r2SCAN+D3(BJ) predicts that CsSnI2Br perovskite in P4/mmm has a CBM effective mass of 0.07 m₀.
PBE+D3(BJ) predicts that Zn2SSe in Pmn21 has a volume of 21 Å³/atom.
PBE predicts that Ni3Hg2Ga in P4/mmm has a volume of 15 Å³/atom.
r2SCAN predicts that tungsten carbide in P63mc has a wavenumber of the lowest-lying optical phonon at the Brillouin zone centre (negative if imaginary) of 37.36 cm^-1.
MS2 gives Zr2CS2 in I4/mmm (remark: doubtful: it includes the strain energy of another functional's geometry) a heat of formation of -0.9 eV/atom.
optB88-vdW predicts that Cd6S5Se in P3m1 (+1.6% biaxial (10-10) strain at constant perpendicular cell length) has a calculated band-gap energy of 0.5 eV.
In the lab, CoFe (Pm-3m) shows a saturation moment per atom of 2.5 μB (ordered CsCl type, 298 K, atomically ordered, approximate value). PBEsol gives B2 CoFe in Pm-3m a magnetic moment per atom of 2.3 Bohr magnetons per atom.
RPBE predicts that Ta3Nb2VN6 in P-6 has an average DOS within approximately ±0.4 eV of the Fermi level of 0.168 states/eV per atom.
SevenNet-0 (machine-learned potential) predicts that Sr2ScTaO6 in P4/mmm (remark: without LO-TO splitting) has a highest phonon wavenumber at q = 0 (without LO–TO splitting) of 772 cm^-1.
PBE predicts that Ge3Si3N8 in C2 (-1.2% biaxial strain in the (010) plane) has a maximum first-shell bond length around germanium of 1.874 Å and an out-of-plane strain normal to (010) of 1.268 %.
PBEsol predicts that PbTiO3 in R32 (on the lattice of PbSnO3) has a calculated band-gap energy of 0.6 eV.
PBE+D3(BJ) gives black arsenic (uniaxial [001] strain of -1.5%) a wavenumber of the lowest-lying optical phonon at the Brillouin zone centre (negative if imaginary) of -28.45 cm^-1.
PBEsol gives InGaO3 in R32 a heat of formation of -1.7 eV/atom.
In experiments on Si0.5Ge0.5 (alloy, amorphous), the optical gap is 1.45 eV (film, hydrogenated a-Si,Ge:H, about 50 at.% Ge, glow discharge, Tauc plot). HSE03 predicts that zincblende SiGe has a calculated band-gap energy of 1.0 eV.
r2SCAN gives Hf3CoPd2Ge3 in Amm2 an average DOS within approximately ±0.2 eV of the Fermi level of 0.549 states/eV per atom.
SevenNet-l3i5 (machine-learned potential) gives palladium(II) selenide in P63/mmc an energy difference ΔE with respect to the P42/m phase of 74.23 meV per atom.
PBEsol gives Mg5CdO6 in Cmmm (at 5 GPa) a volume of 10 Å³/atom.
Experiment gives CdS (F-43m) a highest zone-centre phonon of 246 cm⁻¹ (film, 4.1 nm, 100 K, in situ resonant Raman). MACE-MPA-0+D3(BJ) (machine-learned potential) predicts that wurtzite cadmium(II) sulfide in P63mc (remark: without LO-TO splitting) has a highest phonon wavenumber at q = 0 (without LO–TO splitting) of 289 cm^-1.
Stillinger-Weber (force field) gives Zn5SSe4 in R3m (biaxially strained by -0.5% in the (0001) plane) an energy relative to the unstrained structure of 0.418 meV per atom and a mean in-plane stress σ∥ (positive = tensile) of -0.609 GPa.
PET-OMat-S (machine-learned potential) gives SnSi3CGe3 in Cm (biaxially strained by +1.5% in the (100) plane) a volume of 21 Å³/atom.
As measured, InN (P63mc) has a volume of 15.39 Å³/atom (diffraction). optB88-vdW gives rocksalt indium(III) nitride in Fm-3m a volume of 13 Å³/atom.
r2SCAN predicts that Pd3Ag3Sn2 in Pmm2 (-0.8% biaxial strain in the (100) plane) has a calculated band-gap energy of 0.0 eV.
PBE gives AlGaF6 in R-3 (+2.25% biaxial strain in the (0001) plane) an out-of-plane strain normal to (0001) of -0.905 %.
PBEsol gives Pt3Cu in Cmmm a heat of formation of -0.1 eV/atom.
MACE-MPA-0 (machine-learned potential) predicts that Fe2CoPt3Ni2 in Pmmm has a wavenumber of the lowest-lying optical phonon at the Brillouin zone centre (negative if imaginary) of 88.05 cm^-1.
PBEsol gives CrTiNbN3 in P-3m1 (uniaxial [0001] strain of +3.6%) an average lateral strain of -1.133 %.
PET-OMat-S (machine-learned potential) gives HfSi3C4 in P3m1 a wavenumber of the lowest-lying optical phonon at the Brillouin zone centre (negative if imaginary) of 74.56 cm^-1.
PBEsol predicts that silver diphosphide in P21/c (biaxially strained by +2% in the (001) plane) has a directional harmonic mean hole mass ⟨1/mh*⟩⁻¹ of 0.261 m₀, an energy relative to the unstrained structure of 5.018 meV per atom and a mean in-plane stress σ∥ (positive = tensile) of 2.164 GPa.
GW (G0W0@PBE) predicts that Ga3PAs2 in Cc has a calculated band-gap energy of 1.7 eV.
MACE-MPA-0+D3(BJ) (machine-learned potential) gives GaLuO3 in Imm2 (remark: without LO-TO splitting) a highest phonon wavenumber at q = 0 (without LO–TO splitting) of 736 cm^-1.
HSEsol predicts that a sheet of hafnium nitride iodide (+1% in-plane biaxial strain) has an E_vac − E_CBM of 3.9 eV.
LDA gives YGa2AlO6 in Cm (cell parameters taken from InGa2AlO6) a calculated band-gap energy of 3.1 eV.